Calculated properties

Formula & Space group & System & Functional & Remark & Result & experiment \\
\hline
NbCoSi & F-43m & on the lattice of MoCoSi & WC & - & net spin moment 0.00 μB/atom & - \\
hexagonal Mo₃VS₈ & P6₃/mmc, #194 & - & HSE & doubtful: it includes the strain energy of another functional's geometry & relative energy vs. Pmm2 ordering 6.459 meV/atom & - \\
tetragonal CaZnSe₂ & I4̄2d, #122 & - & MACE-MPA-0 (machine-learned potential) & doubtful: it relaxed to a cell whose proportions differ from the given one's by over 8% & mean atomic volume 27.0 Å³ per atom & - \\
tetragonal CuSc₄AlTe₈ & P4̄2m, #111 & - & GGA-PBEsol & - & ρ 4.586 g cm⁻³; mean nearest-neighbour distance 2.650 Å; cell parameter a 6.174 Å; length of lattice vector c 12.27 Å; mean distance d_avg of the 4 nearest atoms from the Sc site 2.780 Å & - \\
trigonal Cd₄Hg₂S₅Se & P3m1, #156 & - & HSEsol & - & calculated band gap E_g 0.73 eV & - \\
hexagonal SrNiO₃ & P6₃mc, #186 & - & GGA-PBEsol & - & harmonic mean of the directional hole effective masses 3.740 m_0; modulus of rigidity (Hill average) 24.05 GPa; E_Hill 65.80 GPa; elastic stiffness constant C11 166.6 GPa; elastic stiffness constant C12 52.50 GPa & - \\
rhombohedral ZnSe & R3m, #160 & - & HSE & - & mean atomic volume 23.2 Å³ per atom & ZnSe (F-43m): volume = 22.55 Å³/atom (diffraction) \\
cubic Ba₂ScRuO₆ & Fm3̄m, #225 & - & HSE & not the ground state & formation energy per atom -2.63 eV atom⁻¹ & - \\
MgHg4SeTe4 & Imm2 & - & GGA-PBEsol & without LO-TO splitting & top zone-centre optical mode 261 cm⁻¹ & - \\
rhombohedral LaTi₂FeO₆ & R3, #146 & - & r²SCAN & - & cell parameter a 5.389 Å; length of lattice vector c 13.64 Å; ρ 5.614 g cm⁻³; mean nearest-neighbour distance 2.020 Å & - \\
tetragonal Nb₂Co & I4/mcm, #140 & - & HSE & doubtful: it includes the strain energy of another functional's geometry & formation energy per atom 0.03 eV atom⁻¹ & - \\
rhombohedral Ge₃NO₄F₃ & R3, #146 & - & DFT-LDA & doubtful: it includes the strain energy of another functional's geometry & formation energy per atom -1.47 eV atom⁻¹ & - \\
trigonal Rb₂Li₄UO₆ & P3̄m1, #164 & - & GAM & - & mean atomic volume 14.8 Å³ per atom & - \\
Sr3HgSb2O9 & P-3m1 & - & HSE & - & formation energy per atom -1.91 eV atom⁻¹ & - \\
MnP-type WP & Pnma & - & GGA-PBEsol & - & density of electronic states g(E) within roughly 0.2 eV on either side of the Fermi level 0.402 states/eV per atom; modulus of rigidity (Hill average) 132.2 GPa; E_Hill 335.9 GPa; Poisson's ratio ν_H in the Hill approximation 0.270; longitudinal sound velocity v_l (polycrystalline) 5.796 km/s; transverse sound velocity v_t of the polycrystalline aggregate 3.253 km/s & - \\
Sn2ZrPbO6 & P4mm & at 2.5 GPa & HSE & - & calculated band gap E_g 2.74 eV & - \\